Computed values

Formula	Symmetry	System	Method	Remark	Result	experimental value
Mn5Si3-type pentatitanium trisilicide	-	neutral vacant Ti site (8-fold site), simulation box of 32 atoms	PBEsol	-	electronic density of states near the Fermi level (within about 0.4 eV) 0.726 states/eV per atom	-
MoAlB MAB phase	Cmcm	N substituting for B, 1 in 10	LDA	-	electronic density of states near the Fermi level (within about 0.4 eV) 0.258 states/eV per atom	-
Ti2AlN	P63/mmc	Zn substituting for Al, 1 in 8	PBEsol	-	electronic density of states near the Fermi level (within about 0.4 eV) 0.450 states/eV per atom	-
TaWS2Se2	P-6m2	In substituting for Ta, 1 in 4	PBE+D3(BJ)	-	electronic density of states near the Fermi level (within about 0.4 eV) 0.276 states/eV per atom	-
ordered W0.5Mo0.5Si2	C2/m	neutral vacant W site, simulation box of 36 atoms	PBEsol	-	electronic density of states near the Fermi level (within about 0.4 eV) 0.130 states/eV per atom	-
ordered Hf0.5Zr0.5SeTe	P3m1	I at the Se position (next to 3 Hf), on 1 of 8 sublattice sites	PBE	doubtful	electronic density of states near the Fermi level (within about 0.4 eV) 0.244 states/eV per atom	-
β-iron monoboride	-	-	PBE	-	electronic density of states near the Fermi level (within about 0.4 eV) 0.783 states/eV per atom; spin polarization near EF -62.89 %; maximum atom-resolved spin moment 1.197 μB	ordered moment = 1.1 μB (for Fe, 4 K, magnetisation)
IrAl	P3m1	Cd substituting for Al (site 2 of 4), under -3% of biaxial strain in the (0001) plane, 1 in 16	PBE	-	electronic density of states near the Fermi level (within about 0.4 eV) 0.553 states/eV per atom	-
AgP4TiZn3	P-43m	S at the P position, on 1 of 16 sublattice sites	PBE	doubtful	electronic density of states near the Fermi level (within about 0.4 eV) 0.315 states/eV per atom	-
LuNi2B2C	I4/mmm	-	PBE	doubtful	electronic density of states near the Fermi level (within about 0.4 eV) 0.406 states/eV per atom	-
Co3Ni2Si10	C2/m	Al at the Si position (next to 2 Co and 2 Ni), 5% Al-doped	PBE	-	electronic density of states near the Fermi level (within about 0.4 eV) 0.254 states/eV per atom	-
AgAl6	C2/m	neutral vacant Ag site, simulation box of 28 atoms	r2SCAN	-	electronic density of states near the Fermi level (within about 0.4 eV) 0.389 states/eV per atom	-